| crystal | symmetry | case | functional | result | experiment |
|---|---|---|---|---|---|
| Sc₂HfN | P6₃/mmc | - | GGA-PBEsol | phonon-limited resistivity at 300 K 115.6 μΩ cm | - |
| Sr2HfS4 | I4/mmm | - | r2SCAN+rVV10 | calculated least direct gap 1.17 eV | - |
| RhAsO | Pca2₁ | - | r2SCAN+rVV10 | calculated band gap 1.45 eV | - |
| BaAgSb | P6₃/mmc | - | r2SCAN+rVV10 | static permittivity 19.6 | - |
| Ni₃In₂Pb | P6/mmm | - | r²SCAN | volume 17.5 Å³/atom | - |
| K₄ZnBeO₄ | I222 | - | r²SCAN | energy of formation -1.70 eV/atom | - |
| Fe₂IrGe | F4̄3m | - | r²SCAN | volume 12.9 Å³/atom | - |
| Ac₂ZnO₄ | Cmce | - | HSE | calculated least direct gap 2.75 eV | - |
| K₂AgAs | Cmcm | - | vdW-DF3-opt2 | volume 29.1 Å³/atom | K2AgAs (C2221): volume = 29.86 Å³/atom (diffraction) |
| HgTaS₂ | Pbcm | - | rev-vdW-DF2 | density 8.43 g/cm³; states at Fermi level 0.49 per eV per atom | - |
| RhBO3 | R-3c | temperature: 300, grain: 20 | GGA-PBEsol | lattice thermal conductivity in its best direction at 300 K by the Boltzmann equation in PBEsol 63.53 W/(m K); mean lattice thermal conductivity with one isotope of each element at 300 K by the Boltzmann equation in PBEsol 61.04 W/(m K); share of the heat-carrying phonons' scattering that is by four-phonon collisions at 300 K by the Boltzmann equation in PBEsol 3 %; free path beyond which half of the heat is carried at 300 K by the Boltzmann equation in PBEsol 164.4 nm | - |
| YRh₂Zn₃ | Pma2 | - | GGA-PBEsol | calculated band gap 0.00 eV | - |